First-principles data

InGaNSb [P3m1], +3% biaxial strain in the (0001) plane
functional: r2SCAN
DOS within ~0.2 eV of EF: 0.168 states/eV per atom

Co2Ni2GeSi3 [Pm], -1.5% biaxial strain in the (001) plane
functional: PBE
DOS within ~0.2 eV of EF: 0.378 states/eV per atom
energy difference ΔE with respect to the unstrained lattice: 5.321 meV per atom
direction-averaged in-plane stress σip (positive for tension): -4.610 GPa

trigonal MoSe2Te2W [#156], (0001) in-plane biaxial strain of +2%, no out-of-plane cell relaxation
functional: HSE06@PBE
remark: doubtful: the step to a band edge, which was taken from another method's bands, may not hold here
calculated Eg^dir: 1.522 eV

ZrHfGeN [R3m], -3% uniaxial strain along [0001]
functional: PET-OMat-S (machine-learned potential)
volume: 15.7 Å³/atom

tetragonal TiW [#123]
functional: LDA (VWN)
DOS within ~0.2 eV of EF: 1.336 states/eV per atom
mean Fermi velocity ⟨vF⟩: 3.635 10⁵ m/s
maximum local spin moment: 0.000 Bohr magnetons

monoclinic AlBP2 [#6], uniaxial strain ε = +0.5% along [001]
functional: PBE
harmonic mean of the directional hole effective masses: 0.364 m₀
energy difference ΔE with respect to the unstrained lattice: 0.247 meV per atom
uniaxial tensile stress (negative in compression): 1.151 GPa

orthorhombic CoF4Mn [#35], uniaxial strain ε = +0.8% along [010]
functional: PBE
remark: doubtful
harmonic mean of the directional hole effective masses: 6.851 m₀

monoclinic Al2Cd2InO8Sc [#6]
functional: PBE
volume: 12.4 Å³/atom

γ-nickel, AFM, alternating (001) planes
functional: PBEsol
maximum local spin moment: 0.001 Bohr magnetons
total energy relative to the FM-initialised calculation: 60.50 meV per Ni atom
experiment: Ni (fcc, Fm-3m): ordered moment 0.6 μB (for Ni, 0 K, neutron diffraction)

Pb2HfGeN4 [Cm], +1% uniaxial strain along [100]
functional: PBE
length of lattice vector a: 9.861 Å
lattice parameter b: 5.991 Å
c-axis length: 5.457 Å
mass density: 8.874 g cm⁻³
mean NN distance: 2.030 Å
smallest first-neighbour distance of hafnium: 2.034 Å

tetragonal Ba3O9Ti2Zr [#123], under +4.5% shear between [100] and [001]
functional: r2SCAN
electron effective mass m*: 0.71 m₀

CsCl-type AgLi
functional: PBE
volume: 16.1 Å³/atom
experiment: volume 15.90 Å³/atom (diffraction)